Calculated properties

When hexagonal TiCoSi in P-62m, no. 189 is calculated with r2SCAN+rVV10, the formation energy is -0.76 eV per atom.

When the (301) surface plane of orthorhombic WSiO5 in Pnma, no. 62 is calculated with r2SCAN, the surface energy is 0.87 J/m².

We ran r2SCAN+rVV10 on the (001) surface plane of tetragonal Y5Ru2Bi in I4/mcm, no. 140 and found that its surface energy is 0.81 J/m².

In experiments on SrTa2O6 (orthorhombic, Pnma), the band gap is 4.4 eV. We ran HSEsol on trigonal SrTa2O6 in P-31m, no. 162 and found that its calculated band gap is 6.07 eV.

When monoclinic ordered Ge0.75Si0.25S2 in C2, no. 5 is calculated with r2SCAN+rVV10, the density is 2.88 g/cm³, the energy above competing phases is 19 meV/atom and the cohesive energy is 3.92 eV/atom.

We ran G₀W₀@r2SCAN on OsGe2 in C2/m (start: r²SCAN) and found that its lifetime of electrons at 2 eV by G0W0 is 16.3 fs, its inelastic mean free path of electrons at 2 eV by G0W0 is 8.0 nm, its lifetime of holes at 2 eV by G0W0 is 19.6 fs, its inelastic mean free path of holes at 2 eV by G0W0 is 6.4 nm and its inelastic mean free path of electrons at 5 eV by G0W0 is 2.5 nm.

We ran r2SCAN on trigonal ordered In0.5Ga2.5N2 in P3m1, no. 156 and found that its magnetic moment is 0.00 μB per atom.

When β-Ba2TiO4 (temperature: 300) is calculated with Boltzmann equation in the hybrid HSE06, the mean lattice thermal conductivity at 300 K by the Boltzmann equation in HSE06 is 1.10 W/(m K), the lattice thermal conductivity in its worst direction at 300 K by the Boltzmann equation in HSE06 is 0.96 W/(m K), the ratio of the best direction's lattice thermal conductivity to the worst's at 300 K by the Boltzmann equation in HSE06 is 1.39, the mean width of the phonons, as a share of their frequency, at 300 K by the Boltzmann equation in HSE06 is 5.74 % and the share of the lattice thermal conductivity that is tunnelling between modes at 300 K by the Boltzmann equation in HSE06 is 34.58 %.

We ran r2SCAN's bands fitted to HSE06's (with spin-orbit coupling) on rhombohedral Cu3Au3Nb2Se8 in R3m, no. 160 (temperature: 600, bands: hse06, carriers: holes, doping: 19) and found that its band gap of the bands used, in HSE06 with spin-orbit coupling is 1.81 eV.

When triclinic Tl2LaSbS4 in P1, no. 1 (without spin polarization) is calculated with r2SCAN+rVV10, the formation energy is -1.02 eV per atom.

We ran r2SCAN on RhBO3 in P63/m and found that its lattice thermal conductivity in its best direction at 300 K by the Boltzmann equation in r2SCAN is 85.95 W/(m K).

We ran HSE06 on orthorhombic ordered CdSe0.5S0.5 in Pna2_1, no. 33 and found that its calculated band gap is 1.85 eV.

Experiment gives RuAs2 (Pnnm) a volume of 16.61 Å³/atom (diffraction). We ran rev-vdW-DF2 on orthorhombic RuAs2 in Cmce, no. 64 and found that its volume is 16.7 Å³ per atom.

We ran r2SCAN on tetragonal LiAl7 in P4/mmm, no. 123 and found that its density is 2.54 g/cm³, its energy above competing phases is 22 meV/atom, its cohesive energy is 3.37 eV/atom and its states at Fermi level is 0.35 per eV per atom.

We ran r2SCAN on the (110) surface plane of cubic ordered Cd0.5Zn0.5I2 in P-43n, no. 218 and found that its surface energy is 0.05 J/m².

We ran r2SCAN+rVV10 with the gap of G₀W₀@r2SCAN, with independent particles on Li2BeSnTe4 in I-4 (gap: G0W0, wavelength: 248, period: 100, width: 30, height: 150) and found that its film's refractive index n at 248 nm is 2.95 and its film's extinction coefficient k at 248 nm is 1.44.

When orthorhombic ordered CdSe0.25S0.75 in Pmn2_1, no. 31 is calculated with r2SCAN+rVV10, the formation energy is -0.77 eV per atom.

We ran r2SCAN+rVV10, without spin-orbit coupling, over all directions on hexagonal RbNbS2 in P6_3/mmc, no. 194 and found that its electron effective mass is 0.67 electron masses.

We ran HSE06 on monoclinic HfNb2O7 in C2/c, no. 15 and found that its volume is 12.3 Å³ per atom.

When orthorhombic Dy3GaO6 in Cmc2_1, no. 36 is calculated with r2SCAN, the density is 8.23 g/cm³ and the energy above competing phases is -3 meV/atom.

We ran PBEsol on hexagonal Zr4InC3 in P6_3/mmc, no. 194 and found that its bulk modulus is 163 GPa.

When CsZr2Ti3NbO13 in P-1 is calculated with r2SCANh (remark: without LO-TO splitting), the highest zone-center phonon is 966 cm⁻¹.

We ran r2SCAN on orthorhombic YGaH in Cmcm, no. 63 and found that its density is 5.58 g/cm³, its energy above competing phases is 40 meV/atom, its cohesive energy is 3.84 eV/atom and its states at Fermi level is 0.32 per eV per atom.

We ran r2SCANh on monoclinic Zn3Si2P4Te in C2, no. 5 and found that its formation energy is -0.39 eV per atom.